Computed values

GGA-PBEsol gives a (110) slab of FeCoNi2 (Pmmm, No. 47) (6.0 Å thick film) a surface energy of 1.8 J/m2.
When WSSe (alloy, P63/mmc) is measured, the optical gap is 1.77 eV (1 layer, micro-photoluminescence peak). r2SCAN+rVV10 predicts that a two-dimensional crystal of WSSe (R3m, No. 160) (2L) has a calculated smallest direct gap of 1.402 eV.
PET-OMat-S+D3(BJ) (machine-learned potential) predicts that SnPtS2Se2 (P2/m) has a volume of 21 Å³/atom.
r²SCAN predicts that Sr3Ti2RuO9 (P-3m1, No. 164) has an elastic constant C13 of 123.0 GPa, an elastic constant C33 of 327.6 GPa, an elastic constant C44 of 113.4 GPa, a largest spin moment on one atom of 1.120 μB, a Poisson's ratio (Hill average) of 0.262 and a longitudinal speed of sound in a polycrystal of 7.753 km/s.
GGA-PBE gives a (001) slab of TaW2 (Fmmm, No. 69) (20.2 Å thick film) a work function of 4.8 eV.
optB88-vdW predicts that a two-dimensional crystal of ordered WS0.5Se1.5 (Pmc2_1, No. 26) (2L) has a mean electron effective mass of 0.41 m_e.
Measurements on Cr (Im-3m) find a work function of 4.44 eV (photoelectric). r²SCAN gives a (001) slab of bcc Cr (12.7 Å thick film) (remark: doubtful) a work function of 3.7 eV.
GGA-PBEsol gives a neutral Si vacancy (site 1 of 2) in HfZrSi2O8 (I-4m2) (36-atom cell) a mean outward shift of the defect site's first shell of neighbours of 0.046 Å and a largest shift of a host atom of 0.080 Å.
In experiments on AlAs (F-43m), the ionisation energy is 6 eV. DFT-LDA gives the (10-10) surface of wurtzite AlAs (P63mc) (10.3 Å film) an ionization energy of 5.5 eV.
DFT-LDA gives a neutral Sb vacancy (site 1 of 2) in Ga3AsSb2 (P3m1) (24-atom cell) (remark: doubtful) a density of states within about 0.4 eV of the Fermi level of 0.163 states/eV per atom.
GGA-PBE predicts that a (010) slab of W2MoSi6 (Fmmm, No. 69) (15.7 Å thick film) has a work function of 4.5 eV.
PET-OMat-S+D3(BJ) (machine-learned potential) predicts that a two-dimensional crystal of Sb2Se2Te (R3m, No. 160) (1-layer-thick film) has a cleavage energy of 0.4 J/m2.
vdW-DF-cx predicts that a two-dimensional crystal of Sc2Se2Te has an electron affinity of 4.6 eV.
WC predicts that CdAlCrS4 (Imma, No. 74) has a mean electron effective mass of 0.37 m_e.
In experiments on undoped RbBr (Fm-3m), the band gap is 7.5 eV (at an uncertain temperature). WC predicts that S substituting for Br in rock-salt RbBr (Fm-3m) (25% S) has a calculated widest gap near the Fermi level of 3.460 eV and a calculated gap between filled and empty levels of 0.000 eV.
HSEsol gives GaAlAsP (Pm) a calculated band gap of 1.8 eV.
PBE+D3(BJ) gives InAlSeTe (Pm, No. 6) a volume of 30 Å³/atom.
GGA-PBEsol predicts that a (100) slab of BaAgNiP2 (I-4m2, No. 119) (4.1 Å thick film) has a work function of 4.4 eV.
GGA-PBE predicts that Sn substituting for Al (site 5 of 5) in WMoAl10 (P312) (1 in 30) has a density of states within about 0.4 eV of the Fermi level of 0.209 states/eV per atom.
HSE06@PBE predicts that a neutral Zr interstitial in HfZrO4 (P-4m2) (24-atom cell) has a calculated widest gap near the Fermi level of 3.079 eV and a calculated gap between filled and empty levels of 1.667 eV.
DFT-LDA gives W6C5 (C2/m, No. 12) (remark: doubtful: it includes the strain energy of another functional's geometry) a formation energy of 0.0 eV/atom.
As measured, C (phase not stated) has a density of 2200 kg/m³ (293 K, solid carbon). rev-vdW-DF2 predicts that C (R-3m, No. 166) has a lattice constant a of 2.465 Å, a lattice constant c of 20.49 Å, a density of 2.219 g/cm³, a mean distance to the nearest neighbour of 1.423 Å and a mean spacing of the layers of 3.415 Å.
Experiment gives AlN (F-43m) a smallest direct gap of 5.93 eV (film, spectroscopic ellipsometry). HSE predicts that a (110) slab of zinc-blende AlN (4.6 Å thick film) has a calculated smallest direct gap of 3.400 eV.
PBE+D3 gives Si6CN7 (Pm, No. 6) (dopant pair: middle) (remark: doubtful: it includes the strain energy of another functional's geometry) an interaction energy of the pair (negative for attraction) of -0.060 eV.